Simulation summary

Crystal; Symmetry; Case; Functional; Cell volume per atom [Å³ per atom]; expt.
Rb2Br3ClF2; No. 99; -; r2SCAN; 28.9; -
Li6PtSi2; No. 156; -; PBEsol; 13.4; -
PbP; I4mm; -; r2SCAN; 25.0; -
SiHBr; No. 62; -; r2SCAN+rVV10; 21.5; -
IClF2; No. 62; -; r2SCAN+D4; 23.2; -
BiCdO2I; No. 107; -; rev-vdW-DF2; 20.8; -
Ba2Au; R-3m; -; r2SCAN; 50.2; -
2H-LiNbSe2; No. 194; -; r2SCAN+rVV10; 18.0; -
BiSbCl2; No. 12; -; r2SCAN+D4; 31.3; -
CsNa2PS4; Pmn21; -; r2SCAN+rVV10; 25.7; -
imiterite (Ag2HgS2); P21/c; -; r2SCAN; 20.8; volume 20.34 Å³/atom (diffraction)
Zr5RuSb3; P63/mcm; -; r2SCAN; 21.3; -
Lu2B; No. 164; -; r2SCAN; 19.6; -
KPd3Bi2Te2; P-3m1; -; r2SCAN+rVV10; 25.8; -
CuAu-ordered copper thiogallate; No. 115; -; HSE06; 18.9; CuGaS2 (I-42d): volume 18.72 Å³/atom (diffraction)
Sr2Sb2O2Se3; No. 12; -; r2SCAN+rVV10; 23.4; Sr2Sb2O2Se3 (P21/c): volume 24.05 Å³/atom (295 K, diffraction)
Li2BaCu; No. 187; -; r2SCAN; 29.9; -
LaMgCuSb2; No. 156; -; r2SCAN; 27.0; -
barium hydride chloride (BaHCl); No. 129; -; PBEsol; 22.2; volume 23.29 Å³/atom (diffraction)
ZnSnS2; No. 62; -; r2SCAN; 23.4; -
Rb3TaO4; Pmn21; -; r2SCAN+rVV10; 23.8; -
Zn2NCl; No. 122; -; r2SCAN; 16.4; -
KZn4AsP2; R3m; -; r2SCAN; 20.5; -
Ga2S3; C2/m; no spin; r2SCAN+rVV10; 23.0; Ga2S3 (Cc): volume 21.34 Å³/atom (294 K, diffraction)
K2Pb(CO3)2; No. 166; -; r2SCAN; 15.1; -
RbLuI3; No. 194; -; r2SCAN+rVV10; 39.9; -
barium diazenide (BaN2); No. 15; -; r2SCAN+rVV10; 18.2; volume 18.37 Å³/atom (295 K, diffraction)
BaThSb2Se2; No. 6; -; PBEsol; 28.7; -
Li2CoN; No. 191; -; r2SCAN; 10.8; -
In2AlAsTe3; No. 6; -; HSE06; 32.4; -
BaPd2P4; I4/mmm; -; r2SCAN; 19.9; -
K3Ba3AsP2; No. 63; -; r2SCAN+rVV10; 31.5; -